DFT results

| Formula | Space group | Functional | Cell volume per atom [Å^3/atom] | expt. |
|---|---|---|---|---|
| B1 yttrium antimonide | - | PBE0 | 30 | volume = 29.28 Å³/atom (diffraction) |
| cobalt monoboride | Pnma, orthorhombic | r2SCAN0 | 8 | volume = 7.86 Å³/atom (diffraction) |
| alpha-SnSe | Pnma | PET-MAD (a learned potential that was trained on r2SCAN), at its own relaxed structure and not DFT's | 28 | SnSe (Fm-3m): volume = 27.27 Å³/atom (diffraction) |
| CsLu₇S₁₁ | Cmce, orthorhombic | revPBE+D3 | 24 | volume = 25.13 Å³/atom (293 K, diffraction) |
| ZrTe3O8 | Ia-3 | B3LYP | 17 | volume = 15.06 Å³/atom (293 K, diffraction) |
| CsCl-type TmZn | - | rVV10 | 22 | volume = 21.70 Å³/atom (diffraction) |
| C15 Cr₂Zr | - | r2SCAN+D3 | 16 | volume = 15.65 Å³/atom (diffraction) |
| CsCl-type TmCd | Pm-3m | LAK | 26 | volume = 24.21 Å³/atom (diffraction) |
| GeIn₂Li₂S₆ | Cc, monoclinic | DFT-r2SCAN | 23 | volume = 22.29 Å³/atom (296 K, diffraction) |
| L21 AlNi₂Ta | - | revTPSS | 13 | - |
| NaCl-type thulium arsenide | - | DFT-PBE | 24 | volume = 23.28 Å³/atom (diffraction) |
| AlH3 | R-3c | DFT (LDA) | 8 | AlH3 (Pnnm): volume = 9.52 Å³/atom (293 K, diffraction) |
| ClO₈Pb₂Se₂V | P2₁, monoclinic | DFT-r2SCAN | 16 | volume = 15.75 Å³/atom (293 K, diffraction) |
| tetragonal cadmium phosphide | - | DFT-PBEsol | 23 | Cd3P2 (Pn-3m): volume = 22.25 Å³/atom (diffraction) |
| C15 Al₂Ca | - | DFT-r2SCAN | 21 | volume = 21.49 Å³/atom (diffraction) |
| bcc tungsten | - | DFT-r2SCAN | 16 | volume = 15.85 Å³/atom (298 K, diffraction) |